According to GFN1-xTB (tight binding), orthorhombic GeSiC (Imm2) (+1.5% [100] uniaxial strain) has a volume of 15.5 Å³ per atom.

At the OFR2 level, orthorhombic Mo2CuNi (Pmm2) shows an energy of formation of 0.11 eV per atom.

At the MS-PBEl level, NbMo2Ir (Ama2) shows a volume of 15.7 Å³ per atom.

At the LDA level, AuAgSn (Imm2) shows a volume of 20.4 Å³ per atom.

According to WC, cubic TiV2Ru (F-43m) has a density of states within about 0.2 eV of the Fermi level of 1.151 states/eV per atom and a mean Fermi velocity of 3.746 10⁵ m/s.

At the HSE06 level, ZrIr2Zn (P4/mmm) (-0.75% biaxial strain in the (110) plane) (remark: without LO-TO splitting) shows a top optical phonon of 228 cm⁻¹.

According to r2SCAN, hexagonal EuAuGe (P-6m2) has a volume of 22.8 Å³ per atom. When EuAuGe (Imm2) is measured, the volume is 22.27 Å³/atom (diffraction).

According to OFR2, cubic TiCuZnAl (F-43m) has a density of states within about 0.2 eV of the Fermi level of 0.480 states/eV per atom and a mean Fermi velocity of 3.656 10⁵ m/s.

According to revTPSS, tetragonal RuNi (P4/nmm) has a density of states within about 0.2 eV of the Fermi level of 1.309 states/eV per atom and a mean Fermi velocity of 3.498 10⁵ m/s.

According to PBEsol, cubic ScNbCo4 (F-43m) has a density of states within about 0.2 eV of the Fermi level of 1.278 states/eV per atom, a shear modulus (Hill average) of 106.5 GPa, a Young's modulus (Hill average) of 274.9 GPa, an elastic constant C11 of 331.9 GPa, an elastic constant C12 of 161.9 GPa and an elastic constant C44 of 123.8 GPa.

At the PET-OMat-S (machine-learned potential) level, η-Mn3N2 ((001) plane strained biaxially by +3%) shows a volume of 10.1 Å³ per atom.

According to PBEsol, monoclinic Eu4Pt (P2/m) has a net moment of 5.76 μB per atom.

According to PBEsol+DMFT, cubic BaCaNiSbO6 (F-43m) has a largest lasting moment of a d shell in the paramagnet of 0.627 μB, a largest instantaneous moment of a d shell of 1.371 μB and a mass enhancement of the quasiparticles of 2.323.

According to MACE-MPA-0 (machine-learned potential), Er3InN (Pm-3m) has a lowest optical phonon at the zone centre (negative if imaginary) of 87.63 cm⁻¹.

According to PBEsol, Mo2VC2 (R-3m) (on the lattice of Ta2VC2) has a resistivity from phonons at 300 K (in the basal plane) of 39.02 μΩ cm, a resistivity from phonons at 300 K (along c) of 56.90 μΩ cm, an electron-phonon coupling constant λ of 1.149 and an electrons' mean free path at 300 K of 1.914 nm.

At the PBEsol level, VAl2W3 (P4/mmm) (remark: without LO-TO splitting) shows a top optical phonon of 345 cm⁻¹.

According to MACE-MPA-0 (machine-learned potential), rhombohedral Mg2Cu3Si (R-3m) has a bulk modulus of 96 GPa.

According to r2SCAN+D4, tetragonal SrLa2AlN (P4/mmm) has a theoretical band gap of 0.00 eV.

According to r2SCAN50, orthorhombic Cs2CdS2 (Ibam) has a theoretical band gap of 5.74 eV.

At the DD-RSH-CAM level, zinc-blende AlAs (F-43m) ((001) plane strained biaxially by +0.75%) shows a theoretical smallest direct gap of 2.733 eV. In experiments on unstrained AlAs (F-43m), the smallest direct gap is 2.9 eV (300 K).

According to PBEsol, rhombohedral ordered Ga0.5Al0.5P (R3m) (under biaxial strain of +1.5% in the (0001) plane, other dimensions fixed) (remark: without LO-TO splitting) has a top optical phonon of 422 cm⁻¹.

According to HSE06, orthorhombic ordered ZnSe0.5Te0.5 (Pmn2_1) has a theoretical smallest direct gap of 1.974 eV. When ZnSe0.5Te0.5 (alloy, F-43m) is measured, the band gap is 2.3 eV.

According to PET-MAD-S 1.6 (machine-learned potential), tetragonal AgInAt4 (I-4) ((001) plane strained biaxially by +0.8%) has a volume of 42.8 Å³ per atom.

According to r2SCAN, monoclinic Na4AuI2Cl (P2/m) has a mean distance from I to its 6 nearest neighbours of 3.169 Å.